Simulation summary

Formula	Space group	Case	Method	Remark	Result	measured
AlCuSeTe	No. 24	-	PET-OMAD-S (machine-learned potential)	-	formation energy -0.42 eV/atom	-
3R-moly disulfide	No. 160	external pressure of 4 GPa	PBEsol+DMFT	-	largest lasting moment of a d shell in the paramagnet 0.054 μB; largest instantaneous moment of a d shell 1.723 μB	-
VNbO₅	No. 31	(001) in-plane biaxial strain of +1.6%	PBEsol	-	volume 13.2 Å³/atom	-
ordered TaW₁.₅Mo₀.₅	No. 38	-	PET-OMat-S (machine-learned potential)	-	volume 16.7 Å³/atom	-
InAgCa₂	No. 225	-	SevenNet-0 (machine-learned potential)	-	bulk modulus 37 GPa	-
GaLiCs₂F₆	No. 225	-	r2SCAN	-	volume 15.6 Å³/atom	GaLiCs2F6 (P-3m1): volume 17.20 Å³/atom (diffraction)
ZrTiCu4In2	P4/mmm	-	PBEsol	-	formation energy -0.21 eV/atom	-
ordered Mg₀.₂Zn₀.₈S	No. 166	-	PBEsol	-	elastic constant C44 44.98 GPa; Poisson's ratio (Hill average) 0.278; longitudinal speed of sound in a polycrystal 5.898 km/s; transverse speed of sound in a polycrystal 3.270 km/s; elastic Debye temperature 429.3 K	-
CuSr₂	No. 58	in the Sr₂Au lattice	r2SCAN	-	mean distance to the nearest neighbour 3.115 Å; mean distance from the Cu site to its 6 nearest neighbours 3.124 Å	-
Pb4Zn2S3Se3	P3m1	-	LDA	-	mean electron effective mass 0.55 m_e	-
Ga₃In₂P₂As₃	No. 160	-	HISS+SOC	-	computed smallest direct gap 1.112 eV	-
NiRe2O8	P-3m1	-	r2SCAN+rVV10	without LO-TO splitting	highest zone-center phonon frequency 1043 cm-1	-
ZnNi₆Mo	No. 123	in the MoPd₆Zn lattice	r2SCAN	doubtful: the average over energy may be far from the value at the Fermi level itself, and can even change the other way	density of states within about 0.2 eV of the Fermi level 0.669 states/eV per atom	-
HgBaAsH	No. 129	(001) in-plane biaxial strain of -1%	HSE03	-	computed band gap 0.00 eV	-
Te₂SbAsI₂	No. 6	-	r2SCAN+D3(BJ)	-	highest zone-centre vibration of the computed cell 201.0 cm⁻¹; energy of mixing from TeAsI and TeSbI in the P21/m structure 6.162 meV/atom	-
KMg₄SbBi₂	No. 123	+2.4% [001] uniaxial strain, lateral dimensions fixed	TM	-	energy relative to the unstrained cell 2.058 meV/atom; uniaxial stress, positive in tension 0.921 GPa	-